First-principles data

| Formula | Space group | Case | Functional | Atomic volume [Å3/atom] | measured |
|---|---|---|---|---|---|
| D0a NbNi3 | - | -1% (001) biaxial strain | PET-MAD-S 1.6 (machine-learned potential) | 11.9 | unstrained NbNi3 (Pmmn): volume = 12.44 Å³/atom (diffraction) |
| hexagonal TaWSe2Te2 | P-6m2, #187 | - | rev-vdW-DF2 | 23.6 | - |
| Sr3ZrTi2O9 | P4/mmm | +2% biaxial strain in the (110) plane | rigid-ion Morse (force field) | 13.3 | - |
| GeSnO4 | P-6m2 | - | DFT (PBEsol) | 24.9 | - |
| trigonal Pb2GeSe3 | P-3m1, #164 | +1% (10-10) biaxial strain | DFT (PBE) | 28.0 | - |
| orthorhombic TiVO4 | Cmmm, #65 | - | DFT (PBE) | 10.4 | - |
| trigonal La5YO9 | P3m1, #156 | +0.75% (11-20) biaxial strain | MACE-MPA-0 (machine-learned potential) | 16.2 | - |
| monoclinic InAu7O4 | C2/m, #12 | +2% (100) biaxial strain | TPSS | 18.7 | - |
| tetragonal ScHF2 | P4/mmm, #123 | - | DFT (PBE) | 16.1 | - |
| Cd2STe | P3m1 | - | Stillinger-Weber (force field) | 29.1 | - |
| hexagonal NbMoS4 | P-6m2, #187 | - | PBE+D3(BJ) | 18.0 | - |
| orthorhombic WMo2Si6 | C222, #21 | - | DFT (PBE) | 13.7 | - |
| rhombohedral Ti2CO | R-3m, #166 | +2% (11-20) biaxial strain | MACE-MPA-0 (machine-learned potential) | 10.4 | - |
| La2PdNiGa4 | Amm2 | +0.5% uniaxial strain along [010] | DFT (PBEsol) | 20.0 | - |
| B2 AuMg | Pm-3m, #221 | - | DFT (PBE) | 18.0 | volume = 17.31 Å³/atom (diffraction) |
| L12 MnNi3 | - | - | MEAM (force field) | 11.3 | volume = 11.60 Å³/atom (diffraction) |
| hexagonal AgCu2Sn | P-6m2, #187 | - | DFT-LDA | 16.8 | - |
| hexagonal Sb | P63/mmc, #194 | - | DFT (PBE) | 30.2 | Sb (R-3m): volume = 30.14 Å³/atom (diffraction) |
| cubic MnSe2 | Pa-3, #205 | - | PET-OMat-S (machine-learned potential) | 16.4 | - |
| cubic LiAg2Al | Pm-3m, #221 | - | r2SCAN meta-GGA | 15.5 | LiAg2Al (Fm-3m): volume = 15.74 Å³/atom (diffraction) |
| orthorhombic HfNiSi4 | Amm2, #38 | under 4 GPa | DFT (PBE) | 14.1 | - |
| rhombohedral NaSn2As2 | R-3m, #166 | +1% (0001) biaxial strain | PET-OMat-S (machine-learned potential) | 27.3 | unstrained NaSn2As2 (R-3m): volume = 25.55 Å³/atom (diffraction) |
| tetragonal In4P2AsSb | P-4m2, #115 | -0.75% (001) biaxial strain | PBE+D3(BJ) | 28.6 | - |
| monoclinic C11Si | Cm, #8 | - | r2SCAN meta-GGA | 6.4 | - |
| CuPt-ordered GaP0.5As0.5 | - | -0.75% (11-20) biaxial strain | GFN1-xTB (tight binding) | 22.9 | - |
| trigonal MgB2Br8 | P-3m1, #164 | - | PBEsol+D3 | 28.7 | - |
| monoclinic InGaAl2O6 | Cm, #8 | - | MACE-MPA-0 (machine-learned potential) | 11.6 | - |
| trigonal ordered Al0.5Ga0.5Bi | P3m1, #156 | - | DFT (PBE) | 33.4 | - |
| rhombohedral ordered Na0.6Li0.4F | R-3m, #166 | - | PET-MAD-S 1.6 (machine-learned potential) | 10.5 | - |
| nickeline (NiAs) | P63/mmc, #194 | - | PET-OMAD-S (machine-learned potential) | 14.0 | volume = 14.07 Å³/atom (diffraction) |
| tetragonal Ga2AsBi | P-4m2, #115 | under 1 GPa | DFT (PBEsol) | 21.7 | - |
| Mo2SSe2Te | P3m1 | +1.6% biaxial strain in the (0001) plane | MACE-MPA-0+D3(BJ) (machine-learned potential) | 21.0 | - |